Simulation summary

We ran HSE06 on CuSe$_2$Cl [P2$_1$/c] and found that its calculated bandgap is 1.54 eV. Measurements on it find a band gap of 1.45 eV.